Simulation summary

AgAlS2 [C2/c]
functional: DD-RSH-CAM
calculated E_gap: 3.36 eV
experiment: AgAlS2 (I-42d): band gap 3.19 eV (the energy of the direct band-edge exciton, at 300 K, by thermoreflectance spectroscopy, on a single crystal)

Ti6AgGe [P-6m2], on the lattice of Ti6AgSn
functional: MS1
calculated E_gap: 0.00 eV

Li2ZnGeS4 [I-42m], on the lattice of Li2ZnGeSe4
functional: rev-vdW-DF2
calculated E_gap: 1.41 eV
experiment: unstrained Li2ZnGeS4 (β, monoclinic, Pc): band gap 3.49 eV

SiGeCl4 [Pmn21]
functional: mTASK
calculated E_gap: 3.17 eV